First-principles data

With r2SCAN+D3(BJ)-ATM, we obtain for CaSr3S4 in #123 a min. optical phonon freq. at Γ (imag. as negative) of 65.19 cm⁻¹, a one-third of the trace of the high-frequency dielectric tensor of 4.373, a polarization-averaged long-wavelength refractive index of 2.091 and an optical birefringence (extraordinary minus ordinary) of 0.001.
With PBEsol, we obtain for Sc3TiAu4 in P4/mmm a bulk modulus of 124 GPa.
Calculations on Sr2Ca2Ru4SiGe3 in #107 (+2.4% equibiaxial strain in (001)) with MACE-MPA-0 (machine-learned potential) yield a ΔE vs. the undeformed cell of 11.55 meV per atom and a mean in-plane stress (negative in compression) of 3.513 GPa.
With PBEsol, we obtain for Cu2InGaSe2Te2 in #5 (+3% equibiaxial strain in (001)) a V/N of 26.4 Å³/atom.
Calculations on Li6YLuAs4 in #12 (+1% equibiaxial strain in (100)) with HSE06 yield an a-axis length of 15.28 Å, a lattice constant b of 4.239 Å, a unit-cell parameter c of 7.341 Å, a ρ of 4.820 g/cm^3, a mean nearest-neighbor separation of 2.622 Å and a minimum first-shell coordination distance d_min of As of 2.529 Å.
With PBEsol, we obtain for BaSrMg4Ag6 in P6/mmm (+1.5% biaxial strain in the (10-10) plane) (remark: without LO-TO splitting) a highest phonon wavenumber at q = 0 (without LO–TO splitting) of 253 cm⁻¹.
With PBEsol, we obtain for KLi2Sb in #166 a ΔH_f of -0.56 eV per atom.
Calculations on Pb2SiGe2C in #156 with MS-PBEl yield a density of states N(E) averaged over approximately E_F ± 0.4 eV of 0.173 states/eV per atom and a ΔE_mix vs. P3m1 Pb2SiGe3 and P3m1 Pb2SiC3 of 60.55 meV per atom.
With MS2, we obtain for LiAlGe in #216 a V/N of 17.8 Å³/atom. Experimentally, it has a volume of 17.81 Å³/atom (293 K, diffraction).
Calculations on Y2In2AlN5 in R-3m with PBEsol yield a bulk modulus of 183 GPa.
Calculations on Sr2MnTeO6 in #87 with PBEsol (remark: not the ground state; without LO-TO splitting) yield a highest phonon wavenumber at q = 0 (without LO–TO splitting) of 571 cm⁻¹.
With PBEsol, we obtain for BaSrTe2 in #123 a min. optical phonon freq. at Γ (imag. as negative) of 43.18 cm⁻¹, a mean κ_lat (T = 300 K) of 5.659 W/(m·K), a lattice thermal conductivity κ_⊥ (normal to c) at 300 K of 5.906 W/(m·K), a phonon thermal conductivity along the c-axis at 300 K of 5.164 W/(m·K) and an average κ_L at 300 K (isotopically pure) of 5.774 W/(m·K).